| formula | symmetry | case | theory | result | measured |
|---|---|---|---|---|---|
| MoS2 | - | sheet | revPBE | ionization potential (IP) 5.74 eV | - |
| TiWNbCo9 | P4mm | - | DFT-PBE | formation energy from the elements -0.18 eV/atom | - |
| ZrSe<sub>3</sub> | - | 2D sheet, in-plane strain: +0.8%, biaxial | optB86b-vdW | electron affinity χ 5.03 eV | - |
| cubic BaTiO3 | Pm-3m | +1% biaxial strain in the (001) plane | WC | atomic volume 12.8 A^3/atom | unstrained BaTiO3 (Pm-3m): volume = 13.14 Å³/atom (298 K, diffraction) |
| ZrNCl | - | 2D sheet, ΔL/L<sub>0</sub> = +1.5% along the in-plane direction orthogonal to a shortest lattice vector, other dimensions clamped | DFT (r2SCAN) | softest optical mode frequency at q = 0 (negative if unstable) 121.6 cm⁻¹ | - |
| V<sub>2</sub>TaNbO<sub>8</sub> | Pm | biaxially strained by +0.5% in the (001) plane | DFT-PBE | electronic density of states near the Fermi level (within about 0.4 eV) 0.397 states/eV per atom; spin polarisation of the electronic states near the Fermi level 75.91 %; maximum local spin moment 1.778 μB; elastic strain energy 0.441 meV/atom; avg. in-plane stress (+ = tension) 1.290 GPa | - |
| B2 ZnAu | - | - | SevenNet-l3i5 (machine-learned potential) | atomic volume 16.3 A^3/atom | volume = 15.48 Å³/atom (diffraction) |
| NbHf<sub>2</sub>TiO<sub>8</sub> | P2 | - | RPBE | maximum local spin moment 0.476 μB | - |